Simulation summary

When CuFeSe2 (space group No. 156) is calculated with PBE (remark: without LO-TO splitting), the highest-frequency Γ mode without LO–TO splitting is 263 1/cm. We ran r2SCAN+rVV10 on a (110)-oriented surface of HfSiO4 (space group No. 141) (11.6 Å slab) and found that its EA is 3.17 eV. When a sheet of LiTa2S4 is calculated with PBEsol, the DOS within ~0.4 eV of EF is 0.357 states/eV per atom. When InAlPSb (space group No. 160) is calculated with HSE06@PBE, the calculated min. direct gap is 0.727 eV. When a neutral nitrogen-on-chlorine antisite defect in H12CrN4Cl2I (space group No. 12) (40 atoms per supercell) is calculated with PBEsol, the mean radial shift ⟨Δr⟩ of the defect's first neighbours (negative if inward) is -0.204 Å and the maximum displacement of a host atom from its unrelaxed position is 0.423 Å. When a neutral selenium-on-antimony antisite defect (3-fold site) in a sheet of Bi2Sb2Se3Te3 (20 atoms per supercell) is calculated with WC, the calculated maximum gap around the Fermi energy is 0.340 eV and the calculated gap between the highest occupied and lowest unoccupied levels is 0.000 eV. We ran PBE on the (010) surface of CsInTe3 (space group P21/c) (6.6 Å film) (remark: doubtful: it includes the strain energy of another functional's geometry) and found that its surface energy σ is 0.05 J/m². We ran r2SCAN on a (110) film of CuAl (ca. 10 Å thick) and found that its DOS within ~0.2 eV of EF is 0.304 states/eV per atom. We ran r2SCAN on YSc2In2N5 (space group No. 160) and found that its cell length a is 3.301 Å and its lattice constant c is 39.99 Å. When Cs2PdBr4 (space group P4/mmm) is calculated with PET-OMAD-S (machine-learned potential), the volume is 40.6 Å³/atom. When Ni4Fe3Pt (space group No. 139) is calculated with EAM (force field), the polycrystalline shear modulus in the Voigt-Reuss-Hill approximation is 57.13 GPa, the VRH-averaged elastic modulus E is 154.4 GPa, the frequency of the highest optical mode at Γ in the computed cell is 304.3 1/cm, the energy of mixing ΔE_mix (reference states: NiFe and NiPt, both in space group P4/mmm) is -47.85 meV atom⁻¹, the polycrystalline Poisson's ratio ν (Hill average) is 0.352 and the vL (polycrystal) is 4.756 km s⁻¹. When akimotoite (MgSiO3) is calculated with HSEsol, the calculated min. direct gap is 8.448 eV. Experiment gives MgSiO3 (enstatite, Pbca) a band gap of 8.8 eV (300 K, normal-incidence specular reflectance). We ran r2SCAN on a (100)-oriented surface of Sn2ZnO3 (space group No. 12) (13.3 Å slab) and found that its ionisation energy is 4.77 eV. We ran vdW-DF2 on a (110)-oriented surface of AuCu2Al (space group No. 47) (8.8 Å slab) and found that its DOS within ~0.2 eV of EF is 0.355 states/eV per atom. When YLuO3 (space group No. 161) is calculated with PBEsol, the polycrystalline shear modulus in the Voigt-Reuss-Hill approximation is 68.77 GPa, the VRH-averaged elastic modulus E is 179.5 GPa, the frequency of the highest optical mode at Γ in the computed cell is 597.2 1/cm, the energy of mixing ΔE_mix (reference states: Y2O3 and Lu2O3, both in space group R-3c) is -1.762 meV atom⁻¹, the polycrystalline Poisson's ratio ν (Hill average) is 0.305 and the vL (polycrystal) is 5.720 km s⁻¹. When GeSb4Te4 (space group No. 164) is calculated with HSE06, the calculated gap between the highest occupied and lowest unoccupied levels is 0.076 eV. When Cd6Te4SSe (space group Cm) is calculated with PET-OMat-S (machine-learned potential), the bulk modulus is 38 GPa. We ran PBEsol on the (110) surface of TaOs2Al (space group Fm-3m) (8.7 Å film) and found that its DOS within ~0.2 eV of EF is 0.604 states/eV per atom. We ran LDA on a neutral Ga-on-Al antisite (site 2 of 4) in GaAl4Sb5 (space group R3m) (40-atom cell) and found that its calculated maximum gap around the Fermi energy is 0.566 eV and its calculated gap between the highest occupied and lowest unoccupied levels is 0.566 eV. When Al0.8Ga0.2Sb (alloy, F-43m) is measured, the band gap is 1.49 eV (300 K, cast ingot, p-type 8.6e17 to 2.8e18 cm-3, optical). We ran HSEsol on a (11-20)-oriented surface of wurtzite InAs (space group No. 186) (6.4 Å slab) and found that its calculated min. direct gap is 1.760 eV. When InAs (wurtzite, P63mc) is measured, the band gap is 0.44 eV (nanostructure, 300 K, polarized photocurrent spectroscopy). We ran r2SCAN on TiNbN2 (space group No. 123) and found that its DOS within ~0.4 eV of EF is 0.450 states/eV per atom. We ran r2SCAN on a sheet of 1T-PtSe2 (space group No. 164) (layer count 2) and found that its ionisation energy is 5.05 eV. We ran PBEsol on a (11-20)-oriented surface of Cd2Zn3S3Se2 (space group No. 160) (8.0 Å slab) and found that its surface energy σ is 0.37 J/m². We ran r2SCAN on a (10-10)-oriented surface of Sn3STe2 (space group No. 164) (15.0 Å slab) and found that its ionisation energy is 4.26 eV.